Calculated properties

At the r²SCAN level, Fe₃GaN in No. 63 shows a computed bandgap of 0.00 eV. According to PBEsol, CaBeSbH in No. 156 has an atomic volume of 16.8 A^3/atom. At the N12-SX level, tetragonal WO₃ in No. 129 (+1.5% shear deformation between [001] and [100]) shows a computed smallest direct gap of 1.998 eV, a strain energy of 0.637 meV per atom and a shear stress of 0.982 GPa. When unstrained WO3 (P21/c) is measured, the smallest direct gap is 3.5 eV (direct optical gap, photoelectrochemical). At the LDA level, PbZn₅S₆ in No. 156 shows a computed bandgap of 0.48 eV. At the HSE12s level, MnIrCoPb in F-43m shows a bulk modulus of 129 GPa. At the PBEsol+DMFT level, MnMoPtNi in No. 47 shows a largest long-lived d-shell local moment in the paramagnetic state of 2.049 Bohr magnetons and a largest equal-time local magnetic moment of any d shell of 2.792 Bohr magnetons. According to r²SCAN, NbV₅C₄ in No. 83 has an atomic volume of 9.8 A^3/atom. At the HSE06 level, Ru₂VO₆ in No. 136 shows a bulk modulus of 296 GPa. At the LDA level, CrBiO₃ in No. 221 (remark: not the ground state) shows a magnetic moment per atom of 0.58 μ_B/atom. When CrBiO3 (C2/c) is measured, the saturation moment per atom is 0.01 μB (in a saturating field, approximate weak net moment of antiferromagnet, below 120 K). At the PBEsol level, Sn2Ta2O7 in C2/m shows an atomic volume of 13.7 A^3/atom. As measured, Sn2Ta2O7 (Fd-3m) has a volume of 13.08 Å³/atom (diffraction). According to vdW-DF3-opt2, GaSbSe₂Te in No. 156 has a D(E) averaged from about 0.2 eV below to about 0.2 eV above EF of 0.133 states/eV per atom. At the HSE06 level, Ba₂SiO₄ in No. 11 ((100)-plane biaxial strain: -3.6%) shows an atomic volume of 17.4 A^3/atom. When unstrained Ba2SiO4 (Pnma) is measured, the volume is 15.84 Å³/atom (diffraction).